DFT results

[r²SCAN] Cu₄BeS₅ (R3m, rhombohedral), +1% biaxial strain in the (11-20) plane: electronic density of states near the Fermi level (within about 0.2 eV) = 0.637 states/eV per atom, energy difference ΔE with respect to the unstrained lattice = 1.308 meV/atom, average in-plane stress (σxx + σyy)/2 (tensile > 0) = 1.370 GPa
[PBEsol] CuPt₆Fe (P4/mmm, tetragonal) (remark: doubtful): MAE per atom (> 0 for easy axis) = 0.103 meV/atom, magneto-crystalline anisotropy energy (MAE) per volume (positive values favour an easy axis) = 1.161 MJ/m³
[PBEsol+DMFT] AuNiCr₂ (P4/mmm, tetragonal), +1.2% uniaxial strain along [110]: max. long-lived d moment (PM state) = 3.460 Bohr magnetons, max. d-shell μ_inst = 3.723 Bohr magnetons
[PET-OMat-S (machine-learned potential)] SbGaS₂Se (Cm, monoclinic): mean atomic volume = 30.2 A^3/atom
[HSE06+D3] ZrHf₄S₆Se₄ (P3m1, trigonal), at 0.5 GPa: mean atomic volume = 23.4 A^3/atom
[r2SCAN+rVV10] Pb3Sb2O8 (C2/m), -1.5% biaxial strain in the (001) plane: a-axis length = 10.82 Å, length of lattice vector b = 6.366 Å, unit-cell edge length c = 7.959 Å, mass density = 8.034 g/cm³, mean nearest-neighbor separation = 2.026 Å, shortest Sb–neighbor distance in the first coordination shell = 1.902 Å [experiment: unstrained Pb3Sb2O8 (monimolite, Fd-3m): density = 6.58 g/cm³ (293 K)]
[vdW-DF-cx] Ru₂SrO₆ (P3̄1m, trigonal): mean atomic volume = 13.6 A^3/atom
[SevenNet-0 (machine-learned potential)] W₆Ta₂Ti (P3̄1m, trigonal): min. optical phonon freq. at Γ (imag. as negative) = 52.29 cm⁻¹
[SevenNet-l3i5 (machine-learned potential)] ScPt6Ga (P4/mmm): elastic stiffness constant C44 = 68.21 GPa, ν_VRH = 0.356, polycrystalline longitudinal sound velocity = 4.100 km/s, polycrystalline transverse sound velocity = 1.936 km/s, Debye temperature from elastic constants = 258.8 K
[PBEsol] Pt₂Si₃ (P3̄m1, trigonal): formation enthalpy = -0.37 eV/atom
[r2SCAN+D3(BJ)] Sc2H2IBr3 (P3m1): computed band gap Eg = 2.40 eV
[LDA] PdCaO₃ (P6₃mc, hexagonal), on the lattice of CaNiO3: computed minimum vertical band gap = 1.419 eV
[PBEsol] CrCoS₂Br₂, two-dimensional crystal, +1% uniaxial strain along a shortest lattice vector: electron affinity χ = 5.50 eV
[LAK] Al₄As₃Sb (R3m, rhombohedral): me* = 0.35 m0
[rev-vdW-DF2] NiSiS₂Se (C2/m, monoclinic): mass density = 3.705 g/cm³, mean nearest-neighbor separation = 2.196 Å, a-axis length = 14.15 Å, length of lattice vector b = 3.357 Å, unit-cell edge length c = 9.039 Å, conventional unit cell angle β = 106.3 degrees
[r2SCAN+rVV10] C5FeO5 (C2/c): mean atomic volume = 14.7 A^3/atom [experiment: volume = 16.01 Å³/atom (diffraction)]
[SG4] Sc5Cu4Al (P4/mmm), +3% uniaxial strain along [100]: electronic density of states near the Fermi level (within about 0.2 eV) = 0.716 states/eV per atom, energy difference ΔE with respect to the unstrained lattice = 3.610 meV/atom, longitudinal stress in uniaxial tension (+) or compression (−) = 2.214 GPa
[PBEsol+D3] C5H5BrClN (Pca21), at 1 GPa (remark: doubtful): hole effective mass mh* harmonically averaged over directions = 3.915 m0
[BLYP] Sn₄PtIr₃Mn₄ (P4̄3m, cubic), spins parallel: mean atomic volume = 20.8 A^3/atom
[PBEsol] BaLi₂AsP (I4mm, tetragonal): formation enthalpy = -0.86 eV/atom
[PET-OMat-S (machine-learned potential)] Ga₂Mo (P6₂22, hexagonal), -0.75% biaxial strain in the (0001) plane: mean atomic volume = 17.8 A^3/atom
[DD-PBE0] AlZnSbSe (R3m, rhombohedral): computed minimum vertical band gap = 0.836 eV
[LDA] Sn₃Mg₄ (Immm, orthorhombic): computed band gap Eg = 0.00 eV
[PBEsol] HoSe (I4/mmm, tetragonal): unit-cell edge length c = 5.730 Å, mass density = 8.518 g/cm³, mean nearest-neighbor separation = 2.865 Å